Computed values

## CuBe in Pm-3m, #221
hybrid DFT (HSE06) results
theoretical band gap: 0.00 eV

## ZrMoO4 in I41/amd, (110) surface, 7.0 Å film
HISS results
theoretical band gap: 3.47 eV

## LiCsBr2 in Immm, #71
DFT (r2SCAN) results
theoretical band gap: 4.99 eV

## zinc-blende BAs
WC results
theoretical band gap: 1.09 eV
measured: band gap 1.82 eV (zincblende)

## GaAlLi2Se4 in Pc, #7
hybrid DFT (HSE06) results
theoretical band gap: 3.45 eV

## Ti2Os3RuSi2 in Pn-3m
M06-SX results
theoretical band gap: 1.01 eV

## RuUB4 in Cmmm, #65, (0 1 0) facet, 9.3 Å thick film
HISS results
theoretical band gap: 0.00 eV

## Al2S2Te in C2/m, #12
HSE06+D3(BJ) results
theoretical band gap: 1.33 eV

## RhZrMg2 in P4mm, #99, (1 1 0) facet, 6.9 Å thick film
hybrid DFT (HSE06) results
theoretical band gap: 0.00 eV

## NbZrHf2N4 in R-3m, #166, (11-20) facet, 7.9 Å thick film
PBEsol+DMFT results
theoretical band gap: 0.00 eV

## Ga3Ag3Mg in R-3m, #166, (11-20) facet, 8.3 Å thick film
HSEsol results
theoretical band gap: 0.00 eV

## Ni3Ti7 in P63mc, #186
DFT (PBEsol) results
theoretical band gap: 0.00 eV

## Ti3TeSe2 in C2/m
rev-vdW-DF2 results
remark: doubtful: it relaxed to a cell whose proportions differ from the given one's by over 8%
theoretical band gap: 0.00 eV

## InAuZr in P-62m, #189, (10-10) facet, 12.4 Å thick film
hybrid DFT (HSE06) results
theoretical band gap: 0.00 eV

## KRbN4 in C2/m, #12, (0 1 0) facet, 4.4 Å thick film
DFT (r2SCAN) results
theoretical band gap: 0.00 eV

## Ag2GeS2Te in Imm2, #44, (0 1 0) facet, 11.9 Å thick film
hybrid DFT (HSE06) results
theoretical band gap: 1.11 eV

## Ag2Au2La in I4/mmm, #139, (1 0 0) facet, 6.0 Å thick film
hybrid DFT (HSE06) results
theoretical band gap: 0.00 eV

## Au3In2Sn in P21/m, (010) surface, 7.7 Å film
HSE03 results
theoretical band gap: 0.00 eV

## Ni12W2Re in I4/m, #87
hybrid DFT (HSE06) results
theoretical band gap: 0.00 eV

## Zr4YN4 in I4/m, #87
hybrid DFT (HSE06) results
theoretical band gap: 0.00 eV

## TaNbMoMn in P4mm, (110) surface, 13.2 Å film
HISS results
theoretical band gap: 0.00 eV

## Ni2KSb2P2 in Immm, #71, (1 0 0) facet, 9.4 Å thick film
DFT-LDA results
theoretical band gap: 0.00 eV

## Ag3MnS4 in I-42m, #121, (1 0 0) facet, 14.0 Å thick film
DFT (PBEsol) results
theoretical band gap: 0.00 eV

## Al4CdSb4Se in Cm, #8
B1WC results
theoretical band gap: 1.52 eV

## Al2Ru in Fddd, #70, (1 0 0) facet, 3.5 Å thick film
HSE12 results
theoretical band gap: 0.00 eV
measured: bulk Al2Ru (Fddd): band gap 0.3 eV (polycrystal, 95% dense, Arrhenius fit of resistivity above 500 K)

## Al3GaAs3Sb in P3m1, #156
HISS results
theoretical band gap: 1.17 eV

## RuV2, (0001) film, ~13 Å thick ({111} of the parent cubic lattice), outermost V replaced by Nb
HISS results
theoretical band gap: 0.00 eV

## Ag2SnS2Se in Cmc21
revTPSS results
theoretical band gap: 0.24 eV

## MgHf2In3 in Cmmm, (100) surface, 8.3 Å film
hybrid DFT (HSE06) results
theoretical band gap: 0.00 eV

## RhW, (110) film, ~8 Å thick ({100} of the parent cubic lattice), outermost Rh replaced by Ir
WC results
theoretical band gap: 0.00 eV

## MgSe2 in C2/m, #12, (1 0 0) facet, 9.2 Å thick film
DFT (r2SCAN) results
theoretical band gap: 0.38 eV

## Mo3W2Nb in Cmmm, #65, (1 0 0) facet, 9.0 Å thick film
mBEEF results
theoretical band gap: 0.00 eV